DFT results

According to r²SCAN, beta-DyAl3 [R-3m] has a V/N of 19.1 Å³/atom.
At the r²SCAN level, SbAs [R3m] shows a V/N of 26.7 Å³/atom. Measurements on SbAs (R-3m) find a volume of 25.35 Å³/atom (diffraction).
At the r²SCAN level, monoclinic Cu₂Sn₂Sr [C2/m] shows a V/N of 22.4 Å³/atom.
According to r²SCAN, Heusler Au2ZrIn [Fm-3m] (no spin) has a V/N of 19.4 Å³/atom. Experimentally, Au2ZrIn (Fm-3m) has a volume of 19.05 Å³/atom (diffraction).
According to r²SCAN, Ba3PdIn2 [Pnma] has a V/N of 38.7 Å³/atom.
At the r2SCANh level, CaPbZr2O6 [P1] shows a V/N of 13.7 Å³/atom.
According to r²SCAN, tetragonal Au₂Y [I4/mmm] has a V/N of 20.9 Å³/atom.
According to HSE06, HgZn3Se4 [Pmn21] has a V/N of 24.6 Å³/atom.